Calculations on a (010)-oriented Ti$_{2}$N$_{2}$O surface (Cmc2$_{1}$) (slab thickness = 6.1 Å) with DFT (PBE) yield an EA of 2.76 eV. Calculations on neutral antisite P on the Al sublattice (next to 4 P) in GaAl$_{5}$AsP$_{5}$ (Pmm2) (24-atom simulation cell) with DFT (PBE) (remark: doubtful) yield a total spin moment per cell of 0.096 μB. With DFT (PBE), we obtain for a sheet of 1T-PtSe2 (P-3m1) (1 layer) an EA of 4.32 eV. With DFT (r2SCAN), we obtain for a (11$\bar{2}$0)-oriented AlBAs$_{2}$ surface (R3m) (slab thickness = 9.3 Å) an EA of 4.48 eV. Calculations on a (11$\bar{2}$0)-oriented wurtzite boron nitride surface (slab thickness = 8.9 Å) with DFT (PBEsol) yield a valence band maximum below the vacuum level of 6.69 eV. Calculations on a (110)-oriented RuNiSi$_{2}$ surface (P4/mmm) (slab thickness = 6.2 Å) with AM05 (remark: doubtful: it includes the strain energy of another functional's geometry) yield a γ$_{surf}$ of 1.48 J m⁻². With PET-MAD-S 1.6 (machine-learned potential), we obtain for NbWSi$_{4}$ (C2/m) an average volume per atom of 13.9 Å³/atom. In experiments on SrSb2O6 (P-31m), a = 5.272, c = 5.366 Å. With DFT (PBEsol), we obtain for PbSb2O6-type strontium metaantimonate (P$\bar{3}$1m) a unit-cell parameter a of 5.300 angstrom, a c-axis lattice parameter of 5.370 angstrom, a theoretical density of 5.429 g cm⁻³, a mean nearest-neighbor separation of 2.064 angstrom and an avg. distance from Sb to its 6 NNs of 2.005 angstrom. Calculations on InAl$_{3}$N$_{4}$ (P3m1) with PBE0 yield a calculated width of the largest electronic gap close to E$_{F}$ of 3.225 eV and a calculated ε(lowest unoccupied) − ε(highest occupied) of 3.225 eV. With r2SCAN+D3(BJ), we obtain for Br substituting for S (site 4 of 4) in Ga2SeS (P3m1) (1 in 12) (remark: doubtful: the moment doesn't fit the electron count, so bands are partly filled on this k-mesh) a total spin moment per cell of 0.500 μB and a highest spin magnetic moment among all atomic sites of 0.033 μB. Calculations on CdAs2 (I4122) with DFT (r2SCAN) yield a G$_{VRH}$ of 21.97 GPa, a Young's modulus (Voigt–Reuss–Hill average) of 56.57 GPa, a stiffness matrix element C11 of 52.39 GPa, a stiffness matrix element C12 of 38.52 GPa, a stiffness matrix element C13 of 33.65 GPa and a stiffness matrix element C33 of 91.38 GPa. Calculations on a 2D sheet of brucite-type H$_{2}$NiO$_{2}$ (thickness of 2 layers) with DFT (LDA) yield an EA of 1.25 eV.